{"compound": "rhombohedral Tl3AsSe3", "space_group": "#160", "system": "(11-20) face, film thickness 4.9 Å", "method": "DFT (r2SCAN)", "valence band maximum below the vacuum level [eV]": 4.63}
{"compound": "orthorhombic GeS2", "space_group": "#43", "system": "(010) face, film thickness 9.4 Å", "method": "hybrid DFT (HSE06)", "valence band maximum below the vacuum level [eV]": 7.00}
{"compound": "rhombohedral Cu2SnCl6", "space_group": "#146", "system": "nanosheet, 1 ML", "method": "TASK", "valence band maximum below the vacuum level [eV]": 5.71}
{"compound": "orthorhombic Na2PtTe2", "space_group": "#36", "system": "(100) face, film thickness 7.8 Å", "method": "HSE12s", "valence band maximum below the vacuum level [eV]": 4.99}
{"compound": "orthorhombic LaCN2F", "space_group": "#63", "system": "(100) face, film thickness 7.7 Å", "method": "DFT (r2SCAN)", "valence band maximum below the vacuum level [eV]": 5.28}
{"compound": "orthorhombic ZrSnSe4", "space_group": "#36", "system": "nanosheet, 1 ML", "method": "MS-PBEl", "valence band maximum below the vacuum level [eV]": 4.97}
{"compound": "K2AgVSe4", "space_group": "Fddd", "system": "(100) surface, 4.4 Å film", "method": "HISS", "valence band maximum below the vacuum level [eV]": 5.40}
{"compound": "Ag2PdF4", "system": "thin (010)-oriented layer, ~9 Å thick, indexed on the ordered crystal's axes, outermost F replaced by Br", "method": "HSEsol", "valence band maximum below the vacuum level [eV]": 6.73}
{"compound": "orthorhombic K2VCl3F", "space_group": "#71", "system": "(010) face, film thickness 7.3 Å", "method": "hybrid DFT (HSE06)", "remark": "not the ground state", "valence band maximum below the vacuum level [eV]": 4.20}
{"compound": "monoclinic GaAl2N3", "space_group": "#12", "system": "(100) face, film thickness 18.5 Å", "method": "DFT-PBEsol", "valence band maximum below the vacuum level [eV]": 4.73}
{"compound": "monoclinic BaSI", "space_group": "#12", "system": "(010) face, film thickness 12.7 Å", "method": "hybrid DFT (HSE06)", "valence band maximum below the vacuum level [eV]": 5.15}
{"compound": "Ca3SnSe4", "system": "thin (110)-oriented layer, thickness ≈ 12 Å, indexed as {100} in the underlying cubic cell, Zn substituted for the outermost Ca", "method": "hybrid DFT (HSE06)", "remark": "doubtful: the k-points may have missed a band edge, or a crossing of bands", "valence band maximum below the vacuum level [eV]": 5.50}
{"compound": "monoclinic Pb7Se6Te", "space_group": "#12", "system": "(001) face, film thickness 9.6 Å", "method": "MVS", "valence band maximum below the vacuum level [eV]": 4.67}
{"compound": "CuC4N2H4Cl2", "space_group": "C2/m", "system": "sheet, 2 layers", "method": "HSE06+D3", "valence band maximum below the vacuum level [eV]": 6.91}
{"compound": "orthorhombic Sc3Ga2N5", "space_group": "#71", "system": "(001) face, film thickness 7.7 Å", "method": "rMS-RPBEl", "valence band maximum below the vacuum level [eV]": 2.58}
{"compound": "Sn2PtS4Se2", "system": "neutral S monovacancy (site 2 of 4) in a sheet, 27-atom supercell", "method": "hybrid DFT (HSE06)", "remark": "doubtful", "valence band maximum below the vacuum level [eV]": 5.95}
{"compound": "CsCaBr3", "space_group": "Cmcm", "system": "(100) surface, 6.4 Å film", "method": "HSE12s", "valence band maximum below the vacuum level [eV]": 5.72}
{"compound": "trigonal Rb2AgCoCl6", "space_group": "#164", "system": "(10-10) face, film thickness 5.9 Å", "method": "WC", "valence band maximum below the vacuum level [eV]": 4.56}
{"compound": "monoclinic BiSBr", "space_group": "#11", "system": "nanosheet, 2 monolayers", "method": "rVV10", "valence band maximum below the vacuum level [eV]": 6.61}
{"compound": "YSO", "space_group": "Cmce", "system": "(110) surface, 7.7 Å film", "method": "HISS+SOC", "valence band maximum below the vacuum level [eV]": 5.43}
{"compound": "orthorhombic CoAsO4", "space_group": "#74", "system": "(110) face, film thickness 8.0 Å", "method": "hybrid DFT (HSE06)", "valence band maximum below the vacuum level [eV]": 7.86}
{"compound": "Ag2HgI4", "space_group": "I-42m", "system": "(101) surface, 22.6 Å film", "method": "DFT (LDA)", "valence band maximum below the vacuum level [eV]": 6.08}
{"compound": "monoclinic YScTe3", "space_group": "#11", "system": "(010) face, film thickness 8.4 Å", "method": "HISS+SOC", "valence band maximum below the vacuum level [eV]": 6.27}
{"compound": "Li2PbF6", "space_group": "P-31m", "system": "(11-20) surface, 10.1 Å film", "method": "DFT (LDA)", "valence band maximum below the vacuum level [eV]": 7.78}
{"compound": "tetragonal SrS3", "space_group": "#113", "system": "(100) face, film thickness 6.7 Å", "method": "mBEEF", "valence band maximum below the vacuum level [eV]": 5.85}
{"compound": "monoclinic WMo2S6", "space_group": "#8", "system": "nanosheet, 2 monolayers", "method": "DFT (LDA)", "remark": "doubtful", "valence band maximum below the vacuum level [eV]": 5.73}
{"compound": "ZnSe", "space_group": "Pmmn", "system": "(010) surface, 6.1 Å film", "method": "DFT (r2SCAN)", "valence band maximum below the vacuum level [eV]": 5.98, "lab value": "ZnSe (F-43m): ionisation energy = 6.76 eV"}
{"compound": "orthorhombic MnSbSe2Br", "space_group": "#62", "system": "(010) face, film thickness 7.9 Å", "method": "hybrid DFT (HSE06)", "remark": "not the ground state", "valence band maximum below the vacuum level [eV]": 6.07}
{"compound": "TiO2-II", "space_group": "#60", "system": "(110) face, film thickness 7.0 Å", "method": "r2SCAN+rVV10", "valence band maximum below the vacuum level [eV]": 7.84, "lab value": "TiO2 (P42/mnm): ionisation energy = 8 eV ((110) face)"}
{"compound": "orthorhombic CaPtH4", "space_group": "#71", "system": "(100) face, film thickness 9.6 Å", "method": "HISS+SOC", "valence band maximum below the vacuum level [eV]": 5.87}
{"compound": "cubic ZrS2", "space_group": "#227", "system": "(001) face, film thickness 12.9 Å", "method": "rev-vdW-DF2", "valence band maximum below the vacuum level [eV]": 6.01, "lab value": "ZrS2 (P-3m1): ionisation energy = 6.9 eV (single crystal, (001) face, photoemission threshold)"}
{"compound": "monoclinic SrOsO3", "space_group": "#12", "system": "(001) face, film thickness 12.3 Å", "method": "hybrid DFT (HSE06)", "valence band maximum below the vacuum level [eV]": 4.94}